At the r2SCANh level, In2TeSe [Cm] shows a computed smallest direct gap of 1.316 eV.
At the PBEsol level, alpha-Si<sub>3</sub>N<sub>4</sub> ((0001) in-plane biaxial strain of -0.5%) shows a computed smallest direct gap of 4.676 eV. When unstrained Si3N4 (P31c) is measured, the optical gap is 5.6 eV (powder, diffuse reflectance edge).